DFT results

At the r2SCAN level, HfO6SiSr2(110) surface in Fm-3m (5.5 Å slab) shows an ionization potential (IP) of 4.86 eV. According to PBE, hafnium zirconate in P21/m has a theoretical bandgap energy of 4.26 eV. At the r2SCAN level, a neutral vacancy on the nitrogen sublattice in C2Hf2NTi in I4mm (supercell size: 30 atoms) shows an electronic density of states near the Fermi level (within about 0.4 eV) of 0.217 states/eV per atom. At the SevenNet-0 (machine-learned potential) level, H6LaO6Y in P-6 (remark: doubtful: the cell is unstable against strain in DFT) shows a Voigt–Reuss–Hill shear modulus of 13.45 GPa, a Hill Young's modulus E_H of 37.69 GPa and an isotropic Poisson ratio (VRH) of 0.401. According to SevenNet-l3i5 (machine-learned potential), costibite cobalt sulfoantimonide(100) surface (7.2 Å slab) has a specific surface energy of 0.89 J m⁻². According to r2SCAN, a 2D sheet of orthorhombic germanium(II) sulfide (3-layer stack) has a theoretical bandgap energy of 1.61 eV. In the lab, GeS (Pnma) shows a band gap of 1.6 eV (nanostructure, 60 layers, absorption edge). At the PBEsol level, LN(001) surface in C2/c (14.7 Å slab) shows an average nearest-neighbour interatomic distance of 1.887 angstrom, a film thickness t from the outermost nuclear positions of 16.08 angstrom and a minimum interatomic distance of 1.747 angstrom. At the RPBE level, CdPbTe2(11-20) surface in R-3m (9.0 Å slab) (remark: doubtful: it includes the strain energy of another functional's geometry) shows a specific surface energy of 0.09 J m⁻². According to r2SCAN, Pb4S5Sn in Immm has a lattice parameter a of 4.201 angstrom, a b lattice parameter of 5.945 angstrom and a c of 21.01 angstrom. At the r2SCAN level, Br substituting for Cl (next to 2 Li and 4 Na) in Na4Li2MnCl8 in I4/mmm (1 in 16) shows a M_tot per cell of 10 μB and a maximum spin magnetic moment on a single atom of 4.455 μB. According to MACE-MPA-0 (machine-learned potential), indium(III) phosphide(110) surface (16.9 Å slab) has a specific surface energy of 0.56 J m⁻². Measurements on the (110) surface of InP (F-43m) find a surface energy of 0.86 J/m² (single crystal, (110) face, indentation bend fracture). At the PET-OMat-S (machine-learned potential) level, Al5In3N8 in Cm shows a ΔH_f of -0.85 eV per atom. At the PBE level, a neutral vacancy on the zinc sublattice (site 2 of 3) in MgTe3Zn2 in Pmm2 (supercell size: 24 atoms) shows a mean outward relaxation of the nearest neighbours around the defect of -0.139 angstrom and a largest displacement of a host atom of 0.239 angstrom. According to PBEsol, InNi2Sb(100) surface in Pmn21 (3.8 Å slab) has a workfunction of 4.33 eV. According to PBE, AlFe2W in Fm-3m (remark: not the ground state) has a lattice parameter a of 5.853 angstrom, a ρ of 10.69 g/cm³, an average nearest-neighbour interatomic distance of 2.534 angstrom and a minimum interatomic distance of 2.534 angstrom. According to PBEsol, a (001) film of PbF2 (about 8 Å thick, with Sr for the outermost Pb) has an ionization potential (IP) of 6.30 eV. At the r2SCAN level, neutral arsenic on the antimony site in CuPt-type AsGa2Sb (28-atom cell, μ_i = μ_i(pure element)) shows a formation energy of -0.53 eV. According to r2SCAN, AsGa2N(11-20) surface in P3m1 (5.4 Å slab) (remark: doubtful: it includes the strain energy of another functional's geometry) has a specific surface energy of 0.40 J m⁻². At the PBEsol level, FeCo8Se3S5 in I4mm shows a volume of 14.0 Å³/atom. At the PBEsol level, Al6NbTa(010) surface in C2/m (9.6 Å slab) shows a workfunction of 4.43 eV. According to MACE-MPA-0 (machine-learned potential), CuS3Sc3Se2 in P-62m has a ΔH_f of -1.19 eV per atom. At the LDA level, galena (lead sulphide) in Fm-3m shows a Voigt–Reuss–Hill shear modulus of 33.95 GPa, a Hill Young's modulus E_H of 86.69 GPa, a C11 of 159.1 GPa, a C12 of 17.60 GPa, a C44 of 19.74 GPa and an isotropic Poisson ratio (VRH) of 0.277. As measured, it has a shear modulus of 31.9 GPa (galena, 298 K, isotropic average), a Young's modulus of 84 GPa (cubic, 293 K, polycrystal average from single-crystal data), a C11 of 126 GPa (cubic, single crystal, 298 K), a C12 of 29.8 GPa (300 K), a C44 of 24.8 GPa (galena, single crystal, 298 K) and a Poisson's ratio of 0.27 (295 K, Voigt-Reuss-Hill average of measured elastic constants). According to LDA, a carbon-on-nitrogen substitution in HfMg4N4 in P-43m (1 out of 16) (remark: doubtful: it includes the strain energy of another functional's geometry) has an energy of substitution of 4.67 eV. At the HSE06+D3(BJ) level, a neutral Sb-on-As antisite (site 6 of 7) in Al8As7Sb in Pm (32-atom cell) shows a theoretical largest E_g near the Fermi energy of 1.905 eV and a theoretical HOMO-LUMO gap of 1.905 eV. At the PBEsol level, hafnium titanate(100) surface in C2/m (15.1 Å slab) shows a CBM depth below vacuum of 3.75 eV. According to PBEsol, molybdenum(110) surface (8.9 Å slab) has an electronic density of states near the Fermi level (within about 0.2 eV) of 0.956 states/eV per atom. At the PBE level, the (010) surface of alpha-SnS in Pnma (4.0 Å film) shows a CBM depth below vacuum of 3.81 eV. Measurements on SnS (Pnma) find an electron affinity of 3.65 eV (single crystal, 300 K, XPS and IPES). At the PBE level, Co2Si2Zr in I4/mmm (remark: doubtful: it includes the strain energy of another functional's geometry) shows a ΔH_f of -0.78 eV per atom. At the PBEsol+D3 level, Ga substituting for Zn (next to 1 Se and 3 Te) in CdZnSeTe in P1 (1 in 6) (remark: doubtful: it includes the strain energy of another functional's geometry) shows an energy of substitution of 0.50 eV. At the LDA level, the (11-20) surface of LiGaGe in P63mc (8.4 Å film) (remark: doubtful) shows a workfunction of 3.80 eV. At the HSE06@PBE level, CaGeH2O4 in I-42d shows a theoretical bandgap energy of 6.20 eV. According to PBEsol, the (11-20) surface of wurtzite AgBr in P63mc (17.4 Å film) has a CBM depth below vacuum of 4.76 eV. Experiment gives AgBr (Fm-3m) an electron affinity of 3.5 eV (p-type).